DFT results

Be4SeO3 (#215) by DFT-LDA (remark: doubtful) => directional harmonic mean hole mass ⟨1/mh*⟩⁻¹ 0.742 m0
Hf2ZrGa3Al6 (#69), under biaxial strain of +1.6% in the (001) plane by GGA-PBEsol => volume per atom 17.5 Å³/atom
ZrMo2N3 (#187) by r²SCAN => formation energy -0.75 eV atom⁻¹
KTaO3 (Pm-3m) by LAK => volume per atom 12.9 Å³/atom [experimental value: volume = 12.69 Å³/atom (298 K, diffraction)]
rhombohedral Sb2Te3, applied [1-100]–[11-20] shear of +1.2% by rVV10 => E(ε) − E(0) 0.395 meV/atom, shear stress 0.309 GPa
GaSF (#160) by BEEF-vdW => lowest zone-center optical phonon frequency (negative if imaginary) 95.95 cm^-1
Rb2PdCl3Br (Amm2) by DFT-LDA (remark: doubtful) => CBM effective mass 0.92 m0
KLaSrF6 (#143) by DFT-LDA (remark: doubtful: it includes the strain energy of another functional's geometry) => formation energy -4.02 eV atom⁻¹
TaRuRhGa (F-43m) by PET-OMat-S (machine-learned potential) => lowest zone-center optical phonon frequency (negative if imaginary) 137.2 cm^-1
ZrNi2In (#194) by r²SCAN => resistivity ρ at 300 K 20.2 uOhm cm
AlGaN2 (#26) by vdW-DF3-opt2 => volume per atom 11.1 Å³/atom
Mo2WRh5 (#38) by GGA-PBEsol => polycrystalline longitudinal sound velocity 6.292 km s⁻¹, shear sound speed (polycrystalline) 3.495 km s⁻¹, Debye temperature from elastic constants 480.1 K
Sn5Ge2Si3 (#160) by HSE => formation energy 0.19 eV atom⁻¹
Cd3Zn2Se2Te3 (Imm2), -1% biaxial strain in the (010) plane by r²SCAN => E(ε) − E(0) 1.486 meV/atom, average in-plane normal stress (+ tensile, − compressive) -0.803 GPa
TaPb2CGe2 (#119) by r²SCAN => DOS near EF (about ±0.2 eV) 0.476 states/eV per atom
27R-SiC, +2% axial strain in the [0001] direction by PET-OMat-S (machine-learned potential) => E(ε) − E(0) 6.596 meV/atom, uniaxial stress (+ tensile, − compressive) 9.938 GPa
Ca8AgAu3 (#89) by HSE => calculated band gap 0.00 eV
MnCN2 (#166) by GGA-PBEsol => volume per atom 10.8 Å³/atom
BiInF4 (#15), constrained to the LuInF4 lattice by HSE => calculated band gap 2.98 eV
MnFeAl2 (P4/mmm) by r²SCAN => volume per atom 12.5 Å³/atom
SrCaPt2Zn (#44) by r²SCAN => DOS near EF (about ±0.2 eV) 0.402 states/eV per atom
Ta2MoN3 (#155), ε = +2% along [0001], all other strain components zero by r²SCAN => lowest zone-center optical phonon frequency (negative if imaginary) 186.9 cm^-1
AuSnSb (#156), 1.5 GPa by vdW-DF-cx => DOS near EF (about ±0.2 eV) 0.443 states/eV per atom, mean Fermi velocity ⟨vF⟩ 11.30 10⁵ m/s
α-AgGaO2, under biaxial strain of -1% in the (0001) plane by TASK => calculated minimum vertical band gap 2.879 eV [experimental value: unstrained AgGaO2 (Pna21): band gap = 2.2 eV (powder)]